## COTe (R3m)
rVV10 results
theoretical minimum direct band gap: 2.699 eV

## RhCd3Cu4 (I4/mmm), on the lattice of RhAu3Cu4
DFT (PBEsol) results
D(E) averaged from about 0.2 eV below to about 0.2 eV above E$_{F}$: 0.399 states/eV per atom

## TiCu$_{2}$Rb$_{2}$S$_{4}$ (P4$_{2}$/mcm, no. 132), biaxially strained by +0.5% in the (001) plane
r2SCAN meta-GGA results
conduction-band effective mass: 0.98 m₀

## TlAuSe (Cmcm), on the lattice of KAuSe
r2SCAN meta-GGA results
conduction-band effective mass: 0.25 m₀

## ZrHfB$_{4}$ (P6/mmm, no. 191), biaxially strained by -1% in the (10-10) plane
r2SCAN+D3(BJ)-ATM results
mean atomic volume: 10 Å³/atom

## ZnCuS$_{2}$O$_{8}$ (C2/m, no. 12)
PBEsol+DMFT results
largest paramagnetic-state d-shell local moment at long times: 0.962 Bohr magnetons
largest unscreened (instantaneous) d-shell local moment: 0.985 Bohr magnetons

## Mn7Pd9 (I4/mmm)
MS0 results
theoretical band gap: 0.0 eV

## TlHBr$_{2}$ (I4/mcm, no. 140)
WC results
enthalpy of formation: -0.8 eV atom⁻¹

## Li$_{2}$IrMg (P4/mmm, no. 123)
optB86b-vdW results
remark: without LO-TO splitting
maximum zone-center phonon frequency (no LO-TO splitting): 448 cm⁻¹

## Al3S4 (P-43m)
DFT (PBEsol) results
enthalpy of formation: -0.9 eV atom⁻¹

## SnIrSe$_{4}$ (P2/m, no. 10)
MS0 results
D(E) averaged from about 0.2 eV below to about 0.2 eV above E$_{F}$: 0.387 states/eV per atom

## GeHf$_{6}$C$_{6}$Sn (R3m, no. 160)
SevenNet-0 (machine-learned potential) results
mean atomic volume: 17 Å³/atom

## Zr$_{2}$HfGaN$_{4}$ (P2/m, no. 10)
DFT (PBEsol) results
theoretical density: 8.987 g/cm^3
⟨d$_{NN}$⟩: 2.201 Å
unit-cell edge length a: 5.472 Å
cell length b: 3.121 Å
c: 5.589 Å
angle β between the conventional lattice vectors a and c: 109.6 °

## Bi2GeO5 (Cmc21), -3.6% uniaxial strain along [010]
r2SCAN meta-GGA results
mean atomic volume: 14 Å³/atom
experimental value: unstrained Bi2GeO5 (Cmc21): volume 14.46 Å³/atom (diffraction)

## Zn$_{2}$AgCu$_{3}$Si$_{2}$S$_{8}$ (C2, no. 5)
HSE06 hybrid DFT results
theoretical minimum direct band gap: 2.463 eV

## WZrS$_{4}$ (P2/m, no. 10)
DFT (PBEsol) results
theoretical band gap: 0.0 eV

## CuSe (I4/m, no. 87), same cell size and shape as AuSe
HSE06 hybrid DFT results
theoretical band gap: 0.0 eV

## C$_{11}$H$_{7}$AuIN (P-1, no. 2), pressurized to 8 GPa
r2SCAN+D3(BJ) results
frequency of the lowest Γ-point optical mode (negative values denote imaginary frequencies): 27.98 cm⁻¹

## HgCdBe$_{6}$S$_{8}$ (F-43m, no. 216)
r2SCAN-L results
remark: doubtful: it includes the strain energy of another functional's geometry
enthalpy of formation: -0.9 eV atom⁻¹

## TiHfBr$_{6}$ (Fm-3m, no. 225)
r2SCAN meta-GGA results
remark: not the ground state
theoretical density: 4.058 g/cm^3
⟨d$_{NN}$⟩: 2.601 Å
unit-cell edge length a: 10.49 Å
mean Br-site bond distance (CN = 2): 2.623 Å

## Ga$_{2}$PtLa (Cmmm, no. 65)
r2SCAN meta-GGA results
D(E) averaged from about 0.2 eV below to about 0.2 eV above E$_{F}$: 0.488 states/eV per atom

## SnGeSi$_{4}$ (P-3m1, no. 164)
SevenNet-l3i5 (machine-learned potential) results
mean atomic volume: 23 Å³/atom

## CSe$_{2}$ (Cmce, no. 64), pressurized to 4.5 GPa
DD-r2SCANH results
theoretical minimum direct band gap: 2.126 eV

## PtNi2Sn4 (R-3m)
SevenNet-l3i5 (machine-learned potential) results
enthalpy of formation: -0.3 eV atom⁻¹

## BaOsF6 (R-3m)
DFT-LDA results
remark: doubtful: it includes the strain energy of another functional's geometry
enthalpy of formation: -2.7 eV atom⁻¹

## GaHgSbSe (R3m, no. 160)
r2SCAN meta-GGA results
B$_{0}$: 51 GPa

## Nb3Ta5 (P4/mmm)
r2SCAN+rVV10 results
remark: doubtful: it includes the strain energy of another functional's geometry
enthalpy of formation: 0.0 eV atom⁻¹

## Ag2ZnSiS4 (Pc), +3% uniaxial strain along [010]
r2SCAN meta-GGA results
mean atomic volume: 21 Å³/atom

## PdCu$_{3}$Sc$_{4}$ (Cmmm, no. 65)
PET-OMat-S (machine-learned potential) results
polycrystalline shear modulus in the Voigt-Reuss-Hill approximation: 33.50 GPa
polycrystalline Young's modulus (Hill): 89.32 GPa
isotropic Poisson ratio (VRH): 0.333
longitudinal acoustic velocity (polycrystalline average): 4.857 km/s
S-wave velocity of the polycrystalline material: 2.430 km/s
Debye temperature (elastic): 312.9 K

## 2H-WSSe
rev-vdW-DF2 results
mean atomic volume: 19 Å³/atom

## Al$_{4}$Co$_{4}$TaTi$_{3}$ (Pmm2, no. 25), biaxially strained by -0.5% in the (001) plane
EAM (force field) results
remark: doubtful: it relaxed to a cell whose proportions differ from the given one's by over 8%
total energy per atom referenced to zero strain: 0.229 meV/atom
average in-plane stress (σ$_{xx}$ + σ$_{yy}$)/2 (tensile > 0): -0.500 GPa

## SrSiVSbO$_{8}$ (P3, no. 143)
DFT (PBEsol) results
remark: doubtful
hole effective mass m$_{h}$* harmonically averaged over directions: 2.659 m₀